{"compound": "rutile hafnia", "space_group": "P42/mnm, tetragonal", "method": "LDA", "crystallographic density Dx [g/cm³]": 9.634, "lattice constant c [angstrom]": 3.180, "measured": "HfO2 (tetragonal, P42/nmc): density = 10 g/cm³"}
{"compound": "fcc lanthanum trihydride", "method": "PBEsol", "remark": "doubtful", "average DOS within approximately ±0.2 eV of the Fermi level [states/eV per atom]": 0.037}
{"compound": "NaCdP", "space_group": "P63mc, hexagonal", "method": "BLYP", "compression modulus [GPa]": 26}
{"compound": "TiTaCoAl3", "space_group": "Amm2", "system": "+0.75% biaxial strain in the (010) plane", "method": "r2SCAN", "V/N [Å3/atom]": 14.8}
{"compound": "Pb3GeO5", "space_group": "I4/mcm, tetragonal", "method": "WC", "remark": "doubtful: it includes the strain energy of another functional's geometry", "formation enthalpy [eV per atom]": -1.26}
{"compound": "Fe7Pd", "space_group": "Im-3m, cubic", "method": "LDA", "formation enthalpy [eV per atom]": 0.12}
{"compound": "AgCuCl2", "space_group": "R-3m, rhombohedral", "system": "at 16 GPa", "method": "r2SCANh", "calculated min. direct gap [eV]": 1.985}
{"compound": "PdSe2 (palladium diselenide)", "space_group": "Pa-3, cubic", "system": "-0.5% biaxial strain in the (111) plane", "method": "PBE", "V/N [Å3/atom]": 20.5, "measured": "unstrained PdSe2 (Pbca): volume = 21.20 Å³/atom (diffraction)"}
{"compound": "ordered Hf0.5Zr0.5O2", "space_group": "P-4m2, tetragonal", "system": "+2% biaxial strain in the (001) plane", "method": "WC", "V/N [Å3/atom]": 11.4}
{"compound": "GaY3N4", "space_group": "P3m1, trigonal", "method": "revPBE", "V/N [Å3/atom]": 17.0}
{"compound": "GeSe (germanium monoselenide)", "space_group": "P63mc, hexagonal", "method": "rev-vdW-DF2", "energy relative to the Pnma phase [meV atom⁻¹]": 152.0}
{"compound": "AlN", "space_group": "F-43m", "method": "r2SCAN", "formation enthalpy [eV per atom]": -1.67, "measured": "AlN (P63mc): formation enthalpy = -76.5 kcal/mol (298 K)"}
{"compound": "TiW4", "space_group": "Fmmm, orthorhombic", "method": "PBE", "average DOS within approximately ±0.2 eV of the Fermi level [states/eV per atom]": 0.670}
{"compound": "LiV2O4", "space_group": "Fd-3m", "system": "-1.5% biaxial strain in the (001) plane", "method": "r2SCAN", "crystallographic density Dx [g/cm³]": 4.198, "avg. NN distance rNN [angstrom]": 1.924, "smallest first-neighbour distance of lithium [angstrom]": 1.910, "maximum distance from Li to its first-shell neighbors [angstrom]": 1.910, "strain component in the direction normal to (001) [%]": 1.489}
{"compound": "Nb5C2N3", "space_group": "R-3m, rhombohedral", "method": "PET-OMat-S (machine-learned potential)", "remark": "without LO-TO splitting", "ω_max(Γ) [cm-1]": 596}
{"compound": "RuFeGa2", "space_group": "P4/mmm, tetragonal", "system": "at 6 GPa", "method": "LDA", "remark": "doubtful", "magnetization M [μ_B/atom]": 0.17}
{"compound": "Sr2FeNbO6 (strontium iron niobate)", "space_group": "P4/mmm, tetragonal", "method": "HSEsol", "magnetization M [μ_B/atom]": 0.50}
{"compound": "Ti6PtPd", "space_group": "P4/mmm, tetragonal", "method": "PBEsol", "average DOS within approximately ±0.2 eV of the Fermi level [states/eV per atom]": 1.738}
{"compound": "ScGe2NbO6", "space_group": "Amm2, orthorhombic", "method": "PET-MAD-S 1.6 (machine-learned potential)", "V/N [Å3/atom]": 13.6}
{"compound": "SrPbGeO4", "space_group": "P212121, orthorhombic", "method": "PBE", "lattice parameter a [angstrom]": 6.090, "lattice parameter b [angstrom]": 7.421, "lattice constant c [angstrom]": 10.10, "crystallographic density Dx [g/cm³]": 6.282, "avg. NN distance rNN [angstrom]": 1.954, "smallest first-neighbour distance of oxygen [angstrom]": 1.764}
{"compound": "Ti7Ag3Al4", "space_group": "P4mm, tetragonal", "method": "LDA", "average DOS within approximately ±0.4 eV of the Fermi level [states/eV per atom]": 1.028}
{"compound": "AgCu5Sn2", "space_group": "Pm, monoclinic", "system": "+2% biaxial strain in the (010) plane", "method": "PBEsol", "V/N [Å3/atom]": 14.9}
{"compound": "Sn2GeSi", "space_group": "P-4m2", "method": "LDA", "compression modulus [GPa]": 61}
{"compound": "Hf3TaSi8", "space_group": "C222, orthorhombic", "method": "PBE", "average DOS within approximately ±0.4 eV of the Fermi level [states/eV per atom]": 0.250}
{"compound": "Th2SbN2", "space_group": "I4/mmm, tetragonal", "system": "-1% biaxial strain in the (001) plane", "method": "r2SCAN", "wavenumber of the lowest-lying optical phonon at the Brillouin zone centre (negative if imaginary) [cm-1]": 65.23}
{"compound": "MgScAlO4", "space_group": "Aem2, orthorhombic", "system": "at 6 GPa", "method": "PBE0", "calculated band-gap energy [eV]": 5.88}
{"compound": "HfZr2TiO8", "space_group": "P2", "method": "PBE", "calculated min. direct gap [eV]": 3.005}
{"compound": "simple cubic Bi", "space_group": "Pm-3m", "method": "SCAN", "compression modulus [GPa]": 55, "measured": "Bi (R-3m): bulk modulus = 31.5 GPa (300 K)"}
{"compound": "SrCu2O3", "space_group": "Cmmm, orthorhombic", "system": "-3% biaxial strain in the (001) plane", "method": "LDA+U", "average DOS within approximately ±0.2 eV of the Fermi level [states/eV per atom]": 0.295}
{"compound": "Hf2Nb2MoC5", "space_group": "R-3m, rhombohedral", "method": "PBE", "formation enthalpy [eV per atom]": -0.64}
{"compound": "ordered In0.5Ga0.5As", "space_group": "P3m1, trigonal", "method": "PBE", "lattice parameter a [angstrom]": 4.211, "lattice constant c [angstrom]": 6.951, "crystallographic density Dx [g/cm³]": 5.203, "avg. NN distance rNN [angstrom]": 2.546, "minimum distance from Ga to any other atom [angstrom]": 2.503}
{"compound": "WTe2 (tungsten telluride)", "system": "2D sheet, -0.8% uniaxial strain in its plane, at right angles to a shortest lattice vector", "method": "HSE06@PBE", "remark": "doubtful: the step to a band edge, which was taken from another method's bands, may not hold here", "calculated band-gap energy [eV]": 1.72}